First-principles data

RuSi2 (ruthenium silicide) (space group Fm-3m), in the CoSi2 lattice | rVV10 | density of electronic states g(E) within roughly 0.2 eV on either side of the Fermi level: 0.619 states/eV per atom
ThNi2Ge2 (thorium nickel germanide) (space group I4/mmm), (001)-plane biaxial strain: +0.75% | LAK | density of electronic states g(E) within roughly 0.2 eV on either side of the Fermi level: 0.517 states/eV per atom
IrCu7 (space group P4/mmm), +0.75% uniaxial strain along [110] | DFT (PBEsol) | density of electronic states g(E) within roughly 0.2 eV on either side of the Fermi level: 0.475 states/eV per atom | strain-induced change in total energy: 0.343 meV per atom | uniaxial stress (tension positive): 1.156 GPa
La2BiAlO6 (lanthanum bismuth aluminum oxide) (space group P4/mmm) | r2SCAN meta-GGA | density of electronic states g(E) within roughly 0.2 eV on either side of the Fermi level: 0.255 states/eV per atom
Co3Pd2Ni3 (space group Pm) | DFT (PBEsol) | density of electronic states g(E) within roughly 0.2 eV on either side of the Fermi level: 1.276 states/eV per atom | degree of spin polarisation around EF: -76.13 % | largest single-site spin moment (m_max): 1.895 μ_B
BaTiTe3 (space group Pm) | TPSS (remark: doubtful) | density of electronic states g(E) within roughly 0.2 eV on either side of the Fermi level: 0.254 states/eV per atom
KMnP (space group P4/nmm) | PW91 (remark: not the ground state) | density of electronic states g(E) within roughly 0.2 eV on either side of the Fermi level: 0.745 states/eV per atom | degree of spin polarisation around EF: -44.86 % | largest single-site spin moment (m_max): 1.702 μ_B [experimental value: ordered moment 3.96 μB (powder, for Mn, 12 K, neutron diffraction)]
Ta2VTiSi4 (tantalum vanadium titanium silicide) (space group Pmm2), strained +6.75% in shear between [010] and [001] | DFT-LDA | density of electronic states g(E) within roughly 0.2 eV on either side of the Fermi level: 0.475 states/eV per atom | strain-induced change in total energy: 27.51 meV per atom | shear stress τ: 8.924 GPa
VP (vanadium phosphide) (space group Fm-3m) | RPBE (remark: doubtful) | density of electronic states g(E) within roughly 0.2 eV on either side of the Fermi level: 1.144 states/eV per atom | ⟨vF⟩: 3.873 10⁵ m/s
Ti (space group Im-3m) | DFT-LDA | density of electronic states g(E) within roughly 0.2 eV on either side of the Fermi level: 2.016 states/eV per atom | ⟨vF⟩: 3.313 10⁵ m/s | C11: 108.5 GPa | C12: 124.6 GPa | C44: 33.71 GPa
PtPd2NiSi4 (platinum palladium nickel silicide) (space group Pm), +2.4% (100) biaxial strain, out-of-plane dimension fixed | DFT (PBE) | density of electronic states g(E) within roughly 0.2 eV on either side of the Fermi level: 0.317 states/eV per atom | average in-plane stress (tensile positive): 7.640 GPa
ReSSe, 2D form, in the WSSe lattice | WC | density of electronic states g(E) within roughly 0.2 eV on either side of the Fermi level: 1.287 states/eV per atom | largest single-site spin moment (m_max): 0.002 μ_B